DFT results

We ran LDA on CsK<sub>4</sub> [C2/m, monoclinic] and found that its volume is 69.9 Å³/atom.
When CrTi2ZrN4 [P2/m] is calculated with PET-OMat-S (machine-learned potential), the lowest optical phonon at the zone centre (negative if imaginary) is 70.28 cm⁻¹.
We ran PBEsol on Ge<sub>5</sub>Si<sub>3</sub>Sn<sub>2</sub> [Imm2, orthorhombic] (ε = +3% along [010], all other strain components zero) and found that its energy relative to the unstrained cell is 8.497 meV/atom and its uniaxial stress, positive in tension is 3.691 GPa.
When nickel hexathiohypodiphosphate (NiPS<sub>3</sub>) [C2/m, monoclinic] (ε = +3.6% along [010], all other strain components zero) is calculated with PBE+D3(BJ) (remark: not the ground state), the mean distance to the nearest neighbour is 2.129 Å, the shortest distance from S to its first shell of neighbours is 2.053 Å and the longest distance from S to its first shell of neighbours is 2.062 Å.
When CeLaNiO<sub>4</sub> [I4mm, tetragonal] (+3% (001) biaxial strain, out-of-plane dimension fixed) is calculated with PBE, the mean distance to the nearest neighbour is 2.104 Å, the shortest distance from O to its first shell of neighbours is 1.930 Å and the longest distance from O to its first shell of neighbours is 2.382 Å.
When Al<sub>2</sub>FeLaO<sub>6</sub> [R32, rhombohedral] is calculated with PET-OMat-S (machine-learned potential) (remark: not the ground state; without LO-TO splitting), the top optical phonon is 737 cm-1.
When SnSi3O8 [P2/m] (+1.5% uniaxial strain along [001]) is calculated with PBEsol, the volume is 8.9 Å³/atom.
When cubic SrRuO3 [Pm-3m] is calculated with PW91, the net moment is 0.28 μB/atom. Experiment gives SrRuO3 (orthorhombic perovskite, Pnma) a saturation moment per atom of 0.32 μB (single crystal, magnetization).